According to r2SCAN, Sc2MnFeGe2C (Cm) has a ⟨V_Bader⟩(Sc) of 10.9 Å^3, a ⟨V_Bader⟩(Mn) of 12.2 Å^3, a ⟨V_Bader⟩(Fe) of 12.8 Å^3, a ⟨V_Bader⟩(Ge) of 21.8 Å^3 and a ⟨V_Bader⟩(C) of 14.0 Å^3. According to r2SCAN, monoclinic YAuOSe (#4) has a hole effective mass along b of 0.66 mₑ, a hole eff. mass (3° from a) of 0.79 mₑ and a m* of holes at 3° from the normal to (001) of 6.2 mₑ. According to r2SCAN, orthorhombic ordered Ba0.5Sr0.5Zn (#26) has a mean net atomic charge of Ba from Bader analysis of 1.00 e, a mean net atomic charge of Sr from Bader analysis of 1.21 e and a mean net atomic charge of Zn from Bader analysis of -1.10 e. According to r2SCAN, CaPuGe2O7 (C2) has a density of states effective mass for electrons of 15 mₑ, an effective conduction band density of states (300 K) of 1.5e+21 per cm³, a spacing of the two lowest conduction bands in the spin channel of the CBM of 0.32 eV, an energy separation to the opposite-spin conduction band minimum of 0.94 eV, a mh* of 8.8 mₑ and a hole DOS mass mdh of 5.2 mₑ. At the r2SCAN level, TmRh3B (Pm-3m) shows a CIELAB lightness L* of 79, a CIELAB red-green coordinate a* of 3, a b* (CIELAB color) of -7 and a CIELAB chroma of 8. According to r2SCAN, YNb2Fe2 (I4/mmm) has an absorptive part ε2 of the interband dielectric function averaged from 800 to 2500 nm of 36. According to r2SCAN, tetragonal LaRu2B2 (lanthanum ruthenium boride) (#139) has an absorptive part of the interband relative permittivity at 3 eV of 11 and an absorptive part of the interband relative permittivity at 5 eV of 8.6. According to r2SCAN, tetragonal Fe2MnAl intermetallic (#123) has a magnetization of 1.86 T and a DOS spin polarization at EF of -69 %. As measured, Fe2MnAl (Fm-3m) has a saturation moment per atom of 0.295 μB (spontaneous magnetisation).